Computed values

MACE-MPA-0 (machine-learned potential) gives LuNi2B2C (I4/mmm) a formation energy from the elements of -0.5 eV atom⁻¹.

r²SCAN gives LiAg2 (P-3m1) an average DOS within approximately ±0.2 eV of the Fermi level of 0.273 states/eV per atom and a mean Fermi speed of 11.53 10⁵ m/s.

PBE gives P-site Ge in Li3PS4 (lithium thiophosphate) (Fmm2, orthorhombic) (1 in every 4, with -0.75% equibiaxial strain parallel to (110) in the ordered crystal's frame) a lattice parameter a of 7.837 Å, a length of lattice vector b of 8.091 Å, a unit-cell parameter c of 10.12 Å, an average of the 4 shortest interatomic distances from the doping site of 2.232 Å and a volume change per atom of 1.236 %.

PET-OMat-S (machine-learned potential) gives W substituting for V in CoVTe4 (P-6m2) (1 in 4) (remark: doubtful: it includes the strain energy of another functional's geometry) an energy of substitution of 0.9 eV.

PBE0@PBE gives the (010) surface of InGa2AlP4 (Cm) (9.9 Å film) a computed electronic band gap of 2.4 eV.

r²SCAN predicts that a (0001)-oriented magnesium metagermanate ilmenite surface (t_film = 18.6 Å) has an E_vac − E_CBM of 1.2 eV.

PBE+D3(BJ) predicts that ZrSnS4 (P2/m) has a lattice parameter a of 5.748 Å, a length of lattice vector b of 3.640 Å, a unit-cell parameter c of 6.401 Å, a volumetric mass density of 4.195 g cm⁻³, an average distance from each atom to its closest neighbor of 2.556 Å and an average distance from Sn to its 6 nearest neighbors of 2.585 Å.

PBEsol+D3(BJ) gives the (10-10) surface of KBiS2 (R-3m) (10.8 Å film) a computed electronic band gap of 0.0 eV. Experimentally, bulk KBiS2 (R-3m) has a band gap of 1.55 eV (powder, diffuse reflectance).

HSE06@PBE gives a two-dimensional (2D) nanosheet of BiSbTe3 (R3m, rhombohedral) (2-layer stack) (remark: doubtful) an E_vac − E_CBM of 4.2 eV.

PBE gives a (110)-oriented NiCu surface (C2/m, monoclinic) (t_film = 7.2 Å) an average DOS within approximately ±0.2 eV of the Fermi level of 1.206 states/eV per atom, a spin polarisation of the electronic states near the Fermi level of -66.36 % and a largest atomic spin magnetic moment of 0.547 μB.

PET-OMAD-S (machine-learned potential) gives Pt3CuAl4 (R3, rhombohedral) a bulk elastic modulus of 165 GPa.

PBEsol gives Ta substituting for Ti in Ti2AuCuSi4 (P-4m2) (1 in 8) a lattice parameter a of 3.619 Å, a unit-cell parameter c of 8.696 Å, an average of the 12 shortest interatomic distances from the doping site of 2.787 Å and a volume change per atom of 0.424 %.

PBEsol gives a (11-20)-oriented SrCd2Sb2 surface (P-3m1, trigonal) (t_film = 4.7 Å) a surface energy per unit area of 0.5 J/m2.

PBE gives the (11-20) surface of rhombohedral Sb (R-3m) (15.1 Å film) a work function φ of 4.4 eV. Measurements on Sb (rhombohedral, R-3m) find a work function of 4.6 eV.

vdW-DF-C09 gives a neutral Al-site vacancy (4-fold site) in a sheet of H2Al2SO3 (supercell of 32 atoms) (remark: doubtful) an E_vac − E_CBM of 5.7 eV.

MACE-MPA-0 (machine-learned potential) gives In4AlP4Sb (I-4, tetragonal) a lowest ω_opt(Γ) (< 0 if imaginary) of 64.85 cm⁻¹.

rev-vdW-DF2 gives a two-dimensional (2D) nanosheet of Sn2SSe3 (P21/m, monoclinic) (thickness 1 layer) (remark: doubtful) an IP of 6.3 eV.

PBE+D3(BJ) gives a sheet of PtAsBr (P3m1) (1 layer) (remark: doubtful) an E_vac − E_CBM of 3.9 eV.

PBEsol gives a neutral Ta-on-Sn antisite defect in Ba2TaSnO6 (P4/mmm, tetragonal) (supercell of 40 atoms) an average outward displacement of the defect's nearest neighbors of -0.074 Å and a max. displacement of host atoms of 0.158 Å.

PBE predicts that Mg-site Li (10-fold site) in Mg4AlSb (R-3m, rhombohedral) (1/16 substitution) (remark: doubtful: it includes the strain energy of another functional's geometry) has an energy of substitution of -0.2 eV.

PBE+D3(BJ) gives Hg-site Ag (next to 4 Br) in HgBrI (P-4m2, tetragonal) (1/8 substitution) a computed largest energy gap near the Fermi level of 1.121 eV and a computed HOMO-LUMO energy gap ΔEHL of 0.000 eV. As measured, undoped HgBrI (alloy, Cmc21) has a band gap of 2.7 eV (approximate absorption edge from UV-vis diffuse reflectance).

SevenNet-l3i5 (machine-learned potential) gives a (100)-oriented RuNiAl3 surface (I4mm, tetragonal) (t_film = 9.2 Å) a surface energy per unit area of 2.0 J/m2.

LDA gives Re substituting for Mo in a sheet of MoTe2 (8.33% Re) a work function φ of 3.9 eV.

r²SCAN predicts that neutral O in an interstitial position in CV2 (P-3m1, trigonal) (27-site supercell, μ_V at the V-rich limit) (remark: doubtful: it includes the strain energy of another functional's geometry) has an energy of formation of -2.8 eV.